Simulation summary

DFT-PBE gives Sr2TiRuO6 (space group P4/mmm) (+3% shear strain between [100] and [001]) a net magnetic moment of 0.07 μB per atom. DFT (LDA) gives Co3Ag3Sn2 (space group R-3m) a net magnetic moment of 0.34 μB per atom. LAK predicts that cubic perovskite strontium cobaltite (space group Pm-3m) (+1% biaxial strain in the (001) plane) has a net magnetic moment of 0.64 μB per atom. As measured, unstrained SrCoO3 (cubic perovskite, Pm-3m) has a saturation moment per atom of 0.5 μB. PBE+U gives ilmenite-type CoMnO3 a net magnetic moment of 0.00 μB per atom. When CoMnO3 (R-3) is measured, the saturation moment per atom is 0.144 μB (ilmenite, extrapolated to 0 K and infinite field). DFT-PBEsol predicts that Li4Fe3NiO8 (space group R-3m) (remark: doubtful) has a net magnetic moment of 0.32 μB per atom. DFT-PBEsol predicts that MnFePtPd (space group Pmmm) (on the lattice of MnFePtNi) has a net magnetic moment of 1.32 μB per atom. DFT (LDA) predicts that rutile vanadium dioxide has a net magnetic moment of 0.24 μB per atom. DFT-PBEsol predicts that a 2D slab of Ta3CrSe8 (remark: doubtful) has a net magnetic moment of 0.13 μB per atom. DFT (LDA) gives Fe2NiSi (space group F-43m) (at 10 GPa) a net magnetic moment of 0.98 μB per atom. In the lab, Fe2NiSi (inverse Heusler, Hg2CuTi type, F-43m) at ambient pressure shows a saturation moment per atom of 1.025 μB (SQUID magnetometry). DFT (LDA) predicts that a 2D slab of V3GeSe8 has a net magnetic moment of 0.00 μB per atom. DFT-PBE gives VSnS4 (space group C2/m) a net magnetic moment of 0.14 μB per atom. DFT-PBE gives NiPt (space group R-3m) a net magnetic moment of 0.50 μB per atom. As measured, NiPt (disordered, Fm-3m) has a saturation moment per atom of 0.25 μB (disordered, vibrating sample magnetometer). DFT-PBEsol predicts that NiTiSb (space group F-43m) (on the lattice of NiMnSb) has a net magnetic moment of 0.00 μB per atom. DFT-PBEsol predicts that CoGa (space group Pm-3m) (on the lattice of RuGa) has a net magnetic moment of 0.12 μB per atom. PBE+U gives Sr2GdReO6 (space group Fm-3m) a net magnetic moment of 0.90 μB per atom. HSE03 predicts that pyrochlore Y2Mn2O7 (spins ferromagnetic) has a net magnetic moment of 0.55 μB per atom. Measurements on Y2Mn2O7 (Fd-3m) find a saturation moment per atom of 0.4818 μB (powder, 5 K, magnetization versus field).